Q: What does BEEF-vdW give for tetragonal La₂CdZnP₂O₂ [No. 115]?
A: The cell volume per atom is 19.5 Å3/atom.

In experiments on C12H12S4 (P21/c) at ambient pressure, the volume is 10.66 Å³/atom (296 K, diffraction).
Task: estimate the HSE06+D3(BJ) result for C12H12S4 [P21/c] (at 2 GPa).
Answer: cell volume per atom 9.0 Å3/atom

In the lab, ScSb (Fm-3m) shows a volume of 25.14 Å³/atom (diffraction).
Q: What does HSE06 give for tetragonal ScSb [No. 123] (remark: doubtful: it relaxed to a cell whose proportions differ from the given one's by over 8%)?
A: The cell volume per atom is 23.6 Å3/atom.

Task: estimate the r²SCAN result for orthorhombic Ga₃Sn₅ [No. 47].
Answer: cell volume per atom 23.9 Å3/atom

In the lab, CuAlO2 (R-3m) shows a volume of 10.04 Å³/atom (diffraction).
Task: estimate the HSE06 result for CuAlO2 [Pna21].
Answer: cell volume per atom 11.1 Å3/atom

Q: What does r²SCAN give for monoclinic Pt₂SnGeSe₂ [No. 4]?
A: The cell volume per atom is 19.8 Å3/atom.

Task: estimate the SevenNet-0 (machine-learned potential) result for tetragonal FeCo₂PtN [No. 123] (biaxially strained by -2% in the (001) plane).
Answer: cell volume per atom 10.5 Å3/atom

Task: estimate the GGA-PBEsol result for trigonal Mg₂LaAs₂ [No. 164].
Answer: cell volume per atom 23.6 Å3/atom

Task: estimate the PET-OMat-S (machine-learned potential) result for CuAlTe2 [I-42d] (-0.8% uniaxial strain along [100]).
Answer: cell volume per atom 27.9 Å3/atom

Task: estimate the r²SCAN result for HfAlGe [Cmcm] (-0.75% biaxial strain in the (001) plane).
Answer: cell volume per atom 17.5 Å3/atom

Q: What does LDA give for hexagonal RbKSc₂S₄ [No. 187]?
A: The cell volume per atom is 22.1 Å3/atom.

Task: estimate the r²SCAN result for tetragonal SrY₄Ag₅ [No. 123].
Answer: cell volume per atom 24.8 Å3/atom

Q: What does HSE06 give for CoSn8 [P-62m]?
A: The cell volume per atom is 24.9 Å3/atom.

Task: estimate the r²SCAN result for trigonal ZnIrF₆ [No. 163].
Answer: cell volume per atom 12.3 Å3/atom

Task: estimate the SevenNet-0 (machine-learned potential) result for orthorhombic Cu₂ZnSiSe₄.
Answer: cell volume per atom 21.9 Å3/atom

Task: estimate the PET-OMat-S (machine-learned potential) result for HgZn5STe3Se2 [Pm].
Answer: cell volume per atom 27.0 Å3/atom

Q: What does GGA-PBEsol give for orthorhombic Ca₄AgSnN₂ [No. 38] (+1.2% [001] uniaxial strain)?
A: The cell volume per atom is 20.8 Å3/atom.

Task: estimate the PET-OMat-S (machine-learned potential) result for tetragonal La₄SnPbGe₄ [No. 83].
Answer: cell volume per atom 27.1 Å3/atom

Q: What does r²SCAN give for In3Al2As2Sb3 [R3m] (-2% biaxial strain in the (0001) plane)?
A: The cell volume per atom is 29.2 Å3/atom.

Task: estimate the GGA-PBEsol result for orthorhombic ZrTi₂MoZn₂ [No. 65] (-3% [001] uniaxial strain).
Answer: cell volume per atom 16.1 Å3/atom

Q: What does GGA-PBEsol give for monoclinic Na₂LaScTe₄ [No. 10]?
A: The cell volume per atom is 30.9 Å3/atom.

Q: What does MS-B86bl give for FePtPd2 [P3m1] (spins parallel)?
A: The cell volume per atom is 14.2 Å3/atom.

Q: What does GGA-PBEsol give for cubic NaBaCoH₆ [No. 216]?
A: The cell volume per atom is 11.8 Å3/atom.

Task: estimate the r²SCAN result for tetragonal RhCu₃Pd₂ [No. 123].
Answer: cell volume per atom 13.2 Å3/atom